Calculated properties

When neutral V_I in a sheet of Li4OI2 (28 atoms per supercell) is calculated with PBEsol (remark: doubtful), the electron affinity is 2.62 eV.
We ran r²SCAN on stannic sulfide (space group Fd-3m, No. 227) and found that its energy of formation is -0.50 eV per atom. As measured, SnS2 (P-3m1) has a formation enthalpy of -167 kJ/mol (298 K).
We ran PBEsol on the (111) surface of cerium trialuminide (space group Pm-3m, No. 221) (14.9 Å slab) and found that its calculated band gap is 0.00 eV. In experiments on bulk CeAl3 (P63/mmc), the band gap is 0 eV (a metal, no gap).
When a 2D sheet of ZrSSe is calculated with RPBE (remark: doubtful), the electron affinity is 4.99 eV.
We ran PBE on normal spinel Mg2SnO4 (space group Fd-3m) and found that its energy of formation is -2.26 eV per atom.
When In2TeSe (space group R3m, No. 160) is calculated with r²SCAN+D3(BJ), the energy of formation is -0.54 eV per atom.
We ran PBEsol on hafnium zirconate (space group P2_1/c, No. 14) and found that its energy of formation is -3.56 eV per atom.
When neutral V_As (next to 4 In) in In5GaP4As2 (space group P1, No. 1) (24 atoms per supercell) is calculated with PBEsol (remark: doubtful), the net spin moment of the cell is 0.186 μB and the largest spin moment on one atom is 0.022 μB.
When a thin film exposing the (11-20) face of CoPt (~8 Å slab cut parallel to the {110} planes of the cubic parent structure) is calculated with PBE, the density of states within about 0.2 eV of the Fermi level is 1.256 states/eV per atom, the spin polarisation near the Fermi level is -75.01 % and the largest spin moment on one atom is 2.067 μB.
We ran r²SCAN+D4 on a 2D sheet of BiSb3Te6 (space group Pm, No. 6) (number of layers: 2) and found that its ionization potential is 4.79 eV.
We ran PBEsol on the (001) surface of Hf3C2N (space group I4/mmm, No. 139) (6.9 Å slab) and found that its mean distance to the nearest neighbour is 2.232 Å, its distance between the film's outermost nuclei is 4.574 Å and its shortest distance between two atoms is 2.177 Å.
When the (101) surface of LaMn2Si2 (space group I4/mmm) (3.8 Å film) is calculated with PBE, the surface energy is 1.71 J/m².
When neutral Ta_Mo (site 1 of 2) in TaMoN2 (space group P-3m1, No. 164) (32 atoms per supercell, pure elements as reference) is calculated with PBE, the defect formation energy is -1.05 eV.
When zinc metasilicate (space group C2/m, No. 12) is calculated with PBE, the calculated band gap is 2.77 eV.
We ran PBE on MoW2O9 (space group Cmmm, No. 65) and found that its shear modulus (Hill average) is 109.9 GPa, its Young's modulus (Hill average) is 271.8 GPa, its highest zone-centre vibration of the computed cell is 935.3 cm⁻¹, its Poisson's ratio (Hill average) is 0.236, its longitudinal speed of sound in a polycrystal is 7.601 km/s and its transverse speed of sound in a polycrystal is 4.468 km/s.
We ran MACE-MPA-0 (machine-learned potential) on Al_Sn (site 2 of 2) in PbSn2C3 (space group P3m1, No. 156) (sublattice concentration 1/8) and found that its substitution energy is -0.80 eV.
When neutral S_Zr in a sheet of zirconium disulphide (36 atoms per supercell) is calculated with LDA (remark: doubtful), the electron affinity is 5.34 eV.
We ran PBE on the (110) surface of CsNaAu2 (space group P4/mmm) (11.1 Å film) and found that its work function is 2.98 eV.
We ran PBEsol on the (001) surface of Fe2CoO3 (space group I4/mmm) (19.0 Å film) and found that its mean distance to the nearest neighbour is 2.077 Å, its distance between the film's outermost nuclei is 17.10 Å and its shortest distance between two atoms is 2.005 Å.
When Sc2InGaN4 (space group I4/mmm, No. 139) is calculated with PBEsol, the shear modulus (Hill average) is 128.9 GPa and the Young's modulus (Hill average) is 316.6 GPa.
We ran HSE03 on the (100) surface of PbSn4Se5 (space group I4/mmm, No. 139) (4.2 Å slab) and found that its calculated smallest direct gap is 1.760 eV.
When the (110) surface of Ru2GaAl (space group P4/mmm, No. 123) (4.2 Å slab) is calculated with PBE (remark: doubtful: it includes the strain energy of another functional's geometry), the surface energy is 2.13 J/m².
When the (100) surface of calcium metatantalate (space group P4_2/mnm, No. 136) (9.8 Å slab) is calculated with LDA, the ionization potential is 7.85 eV.
We ran HSE06@PBE on the (10-10) surface of LiCaP (space group P-62m, No. 189) (6.0 Å slab) and found that its ionization potential is 3.44 eV.